DFT results

LDA run on CrAs₂Se₆ (R3), +1.6% equibiaxial strain in (0001) (remark: doubtful: the run may have ended in a false, metastable or unconverged electronic or spin state) finished: density of states within about 0.2 eV of the Fermi energy = 1.131 states/eV per atom, max. atomic spin moment ms = 0.000 Bohr magnetons
WC run on ordered GaTe₀.₅S₀.₅ (P4/mmm) finished: density of states within about 0.2 eV of the Fermi energy = 0.352 states/eV per atom, average electron speed at the Fermi level = 8.874 10⁵ m/s
PBEsol run on Ti2MnIr2CoAl2 (P-4m2) finished: density of states within about 0.2 eV of the Fermi energy = 0.335 states/eV per atom, Hill shear modulus = 117.5 GPa, VRH-averaged elastic modulus E = 299.8 GPa, elastic constant C11 = 386.9 GPa, elastic constant C12 = 121.7 GPa, elastic constant C13 = 159.2 GPa
PBEsol run on Cr₂TaBC (Pmc2₁) finished: density of states within about 0.2 eV of the Fermi energy = 0.804 states/eV per atom
PBEsol run on Li-Sc-Co compound LiSc₄Co₂ (R-3m) finished: density of states within about 0.2 eV of the Fermi energy = 0.911 states/eV per atom, Hill shear modulus = 17.97 GPa, VRH-averaged elastic modulus E = 50.27 GPa, elastic constant C11 = 103.5 GPa, elastic constant C12 = 61.73 GPa, elastic constant C13 = 79.33 GPa
HISS run on Cr-Ir compound CrIr₂ (Cmcm) finished: density of states within about 0.2 eV of the Fermi energy = 0.532 states/eV per atom
HISS run on HfZrNbSb (I4/mmm) finished: density of states within about 0.2 eV of the Fermi energy = 0.425 states/eV per atom
r²SCAN run on Ir-Sn-Pb compound Ir₂SnPb₇ (Cm), +1.5% equibiaxial strain in (001) finished: density of states within about 0.2 eV of the Fermi energy = 0.435 states/eV per atom, elastic strain energy = 4.979 meV atom⁻¹, average of the two in-plane principal stresses (tension taken as positive) = 1.889 GPa
PBEsol run on Mg-La-Ni-Pd compound Mg₃La₃NiPd₂ (P-62m), under biaxial strain of +2% in the (10-10) plane, other dimensions fixed finished: density of states within about 0.2 eV of the Fermi energy = 0.785 states/eV per atom, elastic strain energy = 7.845 meV atom⁻¹, average of the two in-plane principal stresses (tension taken as positive) = 2.642 GPa
r²SCAN run on calcium iron silicide (CaFe₂Si₂) (I4/mmm) finished: density of states within about 0.2 eV of the Fermi energy = 0.438 states/eV per atom, spin polarization near EF = 41.06 %, max. atomic spin moment ms = 2.284 Bohr magnetons
LDA run on NiAs-type ZrTe (P6₃/mmc) finished: density of states within about 0.2 eV of the Fermi energy = 0.350 states/eV per atom
PBEsol run on Ti4Mn (I4/m) finished: density of states within about 0.2 eV of the Fermi energy = 1.184 states/eV per atom, Hill shear modulus = 50.03 GPa, VRH-averaged elastic modulus E = 133.5 GPa, elastic constant C11 = 202.1 GPa, elastic constant C12 = 103.1 GPa, elastic constant C13 = 82.42 GPa
OFR2 run on TiRuNi3Ga3 (Amm2) finished: density of states within about 0.2 eV of the Fermi energy = 0.633 states/eV per atom
AM05 run on YbPt (Pm-3m), +2.4% biaxial strain in the (111) plane (remark: doubtful: the average over energy may be far from the value at the Fermi level itself, and can even change the other way) finished: density of states within about 0.2 eV of the Fermi energy = 10.10 states/eV per atom
r2SCAN+D3(BJ) run on magnesium oxide (MgO₄) (P2/m) (remark: doubtful: a missing or small moment may come from starting with too little spin, or none) finished: density of states within about 0.2 eV of the Fermi energy = 0.359 states/eV per atom
r²SCAN run on AgNiS2 (P63/mmc), +2.25% biaxial strain in the (0001) plane finished: density of states within about 0.2 eV of the Fermi energy = 0.702 states/eV per atom, elastic strain energy = 7.502 meV atom⁻¹, average of the two in-plane principal stresses (tension taken as positive) = 3.048 GPa
HSE06 run on Mg-Y-Sn compound Mg₂Y₃Sn (P-3m1), +1.2% equibiaxial strain in (0001) finished: density of states within about 0.2 eV of the Fermi energy = 0.452 states/eV per atom
HSE06 run on dysprosium zinc silicide (DyZnSi) (P-6m2) finished: density of states within about 0.2 eV of the Fermi energy = 0.322 states/eV per atom, spin polarization near EF = -1.33 %, max. atomic spin moment ms = 5.104 Bohr magnetons
HSE06 run on gold silicide (Au₇Si₂) (P-3m1) finished: density of states within about 0.2 eV of the Fermi energy = 0.224 states/eV per atom
mBEEF run on gold silver telluride (AuAg₂Te₂) (C2/m), -2.4% equibiaxial strain in (010) finished: density of states within about 0.2 eV of the Fermi energy = 0.265 states/eV per atom
LDA run on hexagonal WC (P-6m2), -0.75% biaxial strain in the (11-20) plane finished: density of states within about 0.2 eV of the Fermi energy = 0.150 states/eV per atom, average electron speed at the Fermi level = 5.568 10⁵ m/s, elastic strain energy = 3.285 meV atom⁻¹, average of the two in-plane principal stresses (tension taken as positive) = -7.056 GPa
r²SCAN run on Ca6In2O (Fm-3m) finished: density of states within about 0.2 eV of the Fermi energy = 1.006 states/eV per atom
r²SCAN run on V2CrFe (Fm-3m), +3% shear strain between [110] and [001] finished: density of states within about 0.2 eV of the Fermi energy = 0.325 states/eV per atom, average electron speed at the Fermi level = 3.375 10⁵ m/s, elastic strain energy = 2.817 meV atom⁻¹, stress in shear = 2.550 GPa
LAK run on Ta-Ir compound TaIr₂ (P6₄22) finished: density of states within about 0.2 eV of the Fermi energy = 0.911 states/eV per atom
HISS run on manganese cobalt germanide (MnCoGe) (P6₃/mmc), [11-20] axis strained by -2.25%, remaining dimensions unchanged finished: density of states within about 0.2 eV of the Fermi energy = 0.202 states/eV per atom, spin polarization near EF = -1.53 %, max. atomic spin moment ms = 3.860 Bohr magnetons [lab value: MnCoGe (hexagonal Ni2In-type, P63/mmc): ordered moment 2.4 μB (for Mn, NMR)]
PBEsol run on Ta-Ti-Co compound TaTiCo₂ (P2₁/m) finished: density of states within about 0.2 eV of the Fermi energy = 0.794 states/eV per atom
vdW-DF-cx run on Ir3Se4 (R-3m) finished: density of states within about 0.2 eV of the Fermi energy = 0.773 states/eV per atom
MN15-L run on A15 IrNb₃ finished: density of states within about 0.2 eV of the Fermi energy = 0.706 states/eV per atom
LDA run on LiScTaCoCu2Al3 (Pm) finished: density of states within about 0.2 eV of the Fermi energy = 0.725 states/eV per atom
PBEsol run on TaCu2 (Fd-3m), +1.6% biaxial strain in the (110) plane finished: density of states within about 0.2 eV of the Fermi energy = 1.733 states/eV per atom, elastic strain energy = 5.427 meV atom⁻¹, average of the two in-plane principal stresses (tension taken as positive) = 4.146 GPa
HSEsol run on Zr2Ta3Cr (R-3m) finished: density of states within about 0.2 eV of the Fermi energy = 0.802 states/eV per atom
LDA+SOC run on La-Ru-Sn compound La₃RuSn (Pm-3m) finished: density of states within about 0.2 eV of the Fermi energy = 0.612 states/eV per atom